crystal & space group & case & method & remark & result & experiment \\
\hline
wolframite-type indium tantalate & - & (001)-oriented surface, 10.3 Å thick film & HSE06@PBE & - & calculated band gap 4.47 eV & - \\
Ti4C3N & Pm-3m & neutral N-site vacancy, 32-atom supercell, referenced to the pure elements & PBE & doubtful: it includes the strain energy of another functional's geometry & defect formation energy 3.01 eV & - \\
cesium oxide & R-3m & - & PBE & - & volume 39.2 Å³ per atom & volume = 33.10 Å³/atom (diffraction) \\
Cu2ZnSnS4 & I-42m & Al substituting for Sn, 1 in 4 & PBEsol & - & lattice constant a 5.337 Å; lattice constant c 10.76 Å; mean distance from the doped site to its 4 nearest neighbours 2.283 Å; change in volume per atom -1.786 % & - \\
ordered Ta0.25Nb0.75 & Fm-3m & (110)-oriented surface, 9.3 Å thick film & PBEsol & - & surface energy 2.37 J/m² & - \\
phi-AgIn2 & - & (101)-oriented surface, 10.8 Å thick film & PW91 & - & work function 4.10 eV & - \\
AgCuAl2 & P4mm & (110)-oriented surface, 6.0 Å thick film & PBEsol & - & density of states within about 0.2 eV of the Fermi level 0.383 states/eV per atom & - \\
Na2ClF & P4/mmm & (110)-oriented surface, 10.6 Å thick film & PBEsol & - & surface energy 0.08 J/m² & - \\
9R-zinc sulfide & R3m & Ga-for-Zn substitution (site 2 of 3), 16.7% Ga substitution & PBE & - & calculated widest gap near the Fermi level 1.010 eV; calculated gap between filled and empty levels 0.000 eV & undoped ZnS (β, F-43m): band gap = 3.6 eV (0 K) \\
B3NP2 & Imm2 & (100)-oriented surface, 6.0 Å thick film & PBEsol & - & electron affinity 4.73 eV & - \\
Mg3Ag4In & R-3m & Au-for-Ag substitution (14-fold site), 1 out of 16 & PBEsol & - & lattice constant a 4.660 Å; lattice constant c 22.90 Å; mean distance from the doped site to its 14 nearest neighbours 3.034 Å; change in volume per atom -0.099 % & - \\
Cd4SnSiO8 & F-43m & - & SevenNet-0 (machine-learned potential) & - & shear modulus (Hill average) 34.30 GPa; Young's modulus (Hill average) 94.28 GPa; elastic constant C11 168.2 GPa; elastic constant C12 103.3 GPa; elastic constant C44 35.60 GPa; highest zone-centre vibration of the computed cell 725.6 cm⁻¹ & - \\
Ru2CoNi & Pmmm & (110)-oriented surface, 8.4 Å thick film & PBE & - & net moment 0.37 μB per atom & - \\
Ni5Al3 & Cmmm & Cu-for-Ni substitution (next to 6 Al and 7 Ni), doped with 20% copper and biaxially strained by -2% in the (001) plane (tetragonal {110}) & revTPSS & - & density of states within about 0.4 eV of the Fermi level 0.471 states/eV per atom & - \\
Sc3SbTe6 & - & ultrathin sheet & HSEsol & - & calculated band gap 1.09 eV & - \\
GaSc3O6 & R-3 & - & PBEsol & - & calculated widest gap near the Fermi level 4.210 eV; calculated gap between filled and empty levels 4.210 eV & - \\
zirconium nitride chloride & - & neutral N-site vacancy in a sheet, 24-atom supercell, referenced to the pure elements & PBEsol & - & defect formation energy 3.31 eV & - \\
lanthanum lutetium oxide & P3m1 & (11-20)-oriented surface, 5.6 Å thick film & PBE+D3 & - & ionization potential 3.95 eV & - \\
BaSr3O2I4 & Cm & - & PBE+D3 & doubtful: it includes the strain energy of another functional's geometry & energy of formation -2.36 eV per atom & - \\
tetragonal Mn2As & P4/nmm & (001) surface, 12.6 Å film & r2SCAN & - & density of states within about 0.2 eV of the Fermi level 0.575 states/eV per atom; spin polarisation near the Fermi level -8.95 %; largest spin moment on one atom 3.899 μB & - \\
Ti3Cr2N5 & C2/m & (100)-oriented surface, 4.2 Å thick film & PBEsol & - & density of states within about 0.2 eV of the Fermi level 0.436 states/eV per atom; spin polarisation near the Fermi level -44.22 %; largest spin moment on one atom 1.015 μB & - \\
half-Heusler CePdBi & - & - & PBE & - & largest spin moment on one atom 0.909 μB & - \\
HfTiSi2 & Pmc21 & (010) surface, 15.3 Å film & MACE-MPA-0 (machine-learned potential) & - & surface energy 2.24 J/m² & - \\
CoMgCr4O8 & F-43m & - & HSE06 & not the ground state & calculated widest gap near the Fermi level 4.163 eV; calculated gap between filled and empty levels 4.163 eV; largest spin moment on one atom 2.910 μB & - \\
Ti2SiGe & - & (100) film, about 7 Å thick (on the ordered crystal's own axes), with V for the outermost Ti & PBEsol & - & density of states within about 0.2 eV of the Fermi level 0.773 states/eV per atom; spin polarisation near the Fermi level 23.49 %; largest spin moment on one atom 0.986 μB & - \\
NiAs-type CrSb & P63/mmc & (10-10) surface, 13.9 Å film & r2SCAN & doubtful: a reported test of magnetic order or of stability may not show what is said of it & spin polarisation near the Fermi level 72.25 % & - \\
MgZnO2 & Pmc21 & neutral H interstitial, 32-atom cell, from the pure elements & PBE & - & defect formation energy 1.58 eV & - \\
In3NPAs & P3m1 & neutral P vacancy, 24-atom cell, from the pure elements & r2SCAN & - & defect formation energy 2.16 eV & - \\
MgCd4HgSe3S3 & Cm & - & PBEsol & - & hole mass (harmonic mean over directions) 0.245 m_e; energy of mixing from MgCd4HgSe6 and MgCd4HgS6 in the Cm structure 8.621 meV/atom & - \\
RuCoAl2 & P4/mmm & (110) surface, 8.2 Å film & LDA (VWN) & doubtful: it includes the strain energy of another functional's geometry & surface energy 2.61 J/m² & - \\
TaTiGe2Si2 & F222 & - & PET-MAD-S 1.6 (machine-learned potential) & - & volume 15.0 Å³ per atom & - \\
PbCdSeTe & R3m & (11-20)-oriented surface, 4.3 Å thick film & PBE & - & ionization potential 5.01 eV & - \\